We ran r²SCAN on cubic Ag$_{7}$P in No. 225 and found that its formation energy is 0.1 eV per atom.
We ran optPBE-vdW on rhombohedral RbAuICl in No. 160 (remark: doubtful: it relaxed to a cell whose proportions differ from the given one's by over 8%) and found that its electron band mass is 0.57 m_0.
We ran GW (G0W0 from r²SCAN) on monoclinic Sr$_{2}$Sb$_{2}$O$_{2}$S$_{3}$ in No. 12 and found that its calculated bandgap is 1.9 eV. In the lab, Sr2Sb2O2S3 (P21/c) shows a band gap of 2.44 eV (powder, diffuse reflectance).
We ran PBEsol on CdHg2BeTe4 in I-4 and found that its harmonic mean of the directional hole effective masses is 0.107 m_0, its shear modulus (VRH average) is 18.32 GPa, its polycrystalline Young's modulus (Hill) is 48.50 GPa, its C11 is 61.11 GPa and its C12 is 37.96 GPa.
When trigonal Mg$_{3}$Be$_{3}$Se$_{4}$Te$_{2}$ in No. 156 (in the Cd$_{3}$Be$_{3}$Se$_{4}$Te$_{2}$ lattice) is calculated with r²SCANh, the calculated bandgap is 2.3 eV.
When rhombohedral HgGa$_{4}$As$_{4}$Te in No. 160 is calculated with HISS, the V/N is 24 Å³/atom.
We ran GFN1-xTB (tight binding) on tetragonal Ge$_{3}$Si$_{2}$C in No. 119 and found that its V/N is 20 Å³/atom.
When NbReMo2Se8 in Pmm2 (-1.5% biaxial strain in the (010) plane) is calculated with TM, the near-Fermi-level density of states (DOS, window half-width ≈ 0.4 eV) is 0.444 states/eV per atom.
When tetragonal BaLaZr$_{2}$O$_{6}$ in No. 123 is calculated with optPBE-vdW, the formation energy is -3.5 eV per atom.
We ran PBEsol on hexagonal Zr$_{3}$NiAgCuAl$_{3}$ in No. 174 (remark: without LO-TO splitting) and found that its highest phonon wavenumber at q = 0 (without LO–TO splitting) is 346 cm^-1.
When hexagonal InPd in No. 194 is calculated with HSE03, the lowest zone-centre optic mode frequency (negative when imaginary) is 119.0 cm^-1.
When tetragonal CaMg$_{2}$H$_{6}$ in No. 123 is calculated with PET-OMAD-S (machine-learned potential), the C44 is 15.02 GPa, the Poisson's ratio from the Hill-averaged bulk and shear moduli is 0.273, the longitudinal sound velocity v$_{l}$ (polycrystalline) is 7.087 km/s, the shear sound speed (polycrystalline) is 3.962 km/s and the Debye temperature derived from elastic moduli is 579.4 K.